First-principles data

Formula	Space group	System	Theory	Remark	Result	observed
HgMg2S2Te	Cmc2_1, orthorhombic	-	HSE	-	density 4.579 g cm⁻³; average nearest-neighbor distance ⟨d_NN⟩ 2.536 Å; length of lattice vector a 12.76 Å; b 7.283 Å; lattice parameter c 6.884 Å; avg. NN distance at the Hg site (4 neighbors) 2.711 Å	-
As2BaCaHg	Cmc2_1, orthorhombic	-	HSE	-	volume 28.4 Å^3/atom	-
BaLu2O6Sr2	I4/mmm, tetragonal	-	r²SCAN	-	electron effective mass 1.12 m_e	-
Ag2PdO2	Immm	-2% biaxial strain in the (010) plane	PET-MAD-S 1.6 (machine-learned potential)	-	volume 13.3 Å^3/atom	unstrained Ag2PdO2 (Immm): volume 13.56 Å³/atom (diffraction)
TiCo2PtSi5	P3m1	-	MS-PBEl	doubtful: it includes the strain energy of another functional's geometry	formation energy from the elements -0.49 eV per atom	-
C6H15Cl3CuN2O	Pna2_1, orthorhombic	-	r2SCAN+D3(BJ)	-	net spin moment 0.04 μB per atom	-
Sc3CoIn2	P4/mmm	-	GGA-PBEsol	-	volume 19.3 Å^3/atom	-
As2HfPb2Zr3	P-3m1, trigonal	P-3m1 atomic arrangement with 17% mixed pairs	r²SCAN	-	volume 22.8 Å^3/atom	-
BrHg	I4/mmm, tetragonal	in the HgCl lattice	evGW@r2SCAN	-	calculated E_g^dir 4.281 eV	-
AlC2InNb4	P-6m2, hexagonal	-	MS2	doubtful: it includes the strain energy of another functional's geometry	formation energy from the elements -0.54 eV per atom	-
NiSc3Zn2	P4/mmm, tetragonal	-	GGA-PBEsol	-	formation energy from the elements -0.43 eV per atom	-
CS14	R-3m, rhombohedral	-	HSE06+D3	without LO-TO splitting	ω_max(Γ) 1569 cm^-1	-
PbSnO3	R-3	+3% uniaxial strain along [1-100]	SevenNet-l3i5 (machine-learned potential)	-	strain energy E_s 4.582 meV per atom; uniaxial tensile stress (negative in compression) 2.838 GPa	-
AsCs2PSr2	P4mm, tetragonal	-0.75% (001) biaxial strain	HSE	-	volume 40.0 Å^3/atom	-
C6H7NTe3	P2_1/m, monoclinic	-	HSE06+D3	-	density 3.001 g cm⁻³; average nearest-neighbor distance ⟨d_NN⟩ 1.317 Å; length of lattice vector a 7.200 Å; b 7.389 Å; lattice parameter c 9.918 Å; β angle of the conventional unit cell 93.42 °	-
AgIrO6Pd2	R3, rhombohedral	-	SevenNet-0 (machine-learned potential)	-	elastic constant C44 18.75 GPa; polycrystalline Poisson's ratio ν (Hill average) 0.415; polycrystalline longitudinal sound velocity 4.355 km/s; transverse acoustic velocity v_T in polycrystalline form 1.657 km/s; elastic-constant Debye temperature T_D 243.9 K	-
As2CsLi4Rb	Pmm2, orthorhombic	-	GGA-PBEsol	-	length of lattice vector a 4.458 Å; b 6.917 Å; lattice parameter c 6.575 Å; density 3.243 g cm⁻³; average nearest-neighbor distance ⟨d_NN⟩ 2.818 Å	-
ordered GaSe0.25S0.75	C2/m, monoclinic	C2/m atomic arrangement with 50% mixed pairs	rev-vdW-DF2	-	hole effective mass (harmonic mean over directions) 0.325 m_e; relative energy E_rel (reference: Cm ordering) -1.765 meV per atom	-
Cu2GeSTe3Zn	Aem2, orthorhombic	-	PET-MAD-S 1.6 (machine-learned potential)	-	volume 25.0 Å^3/atom	-
Br2Pb3Te2	C2/m, monoclinic	-	r²SCAN	-	calculated band gap 1.44 eV	-
In6Se5	C2/m, monoclinic	-	GGA-PBEsol	without LO-TO splitting	ω_max(Γ) 148 cm^-1	-
BeNa2F4	I-42m	-	r²SCAN	-	hole effective mass (harmonic mean over directions) 4.197 m_e	-
Co2Fe4GeSi	P-4m2, tetragonal	-	GGA-PBEsol	-	calculated band gap 0.00 eV	-
F8Na3Ta	C2/c, monoclinic	-	r²SCAN	doubtful	electron effective mass 7.52 m_e	-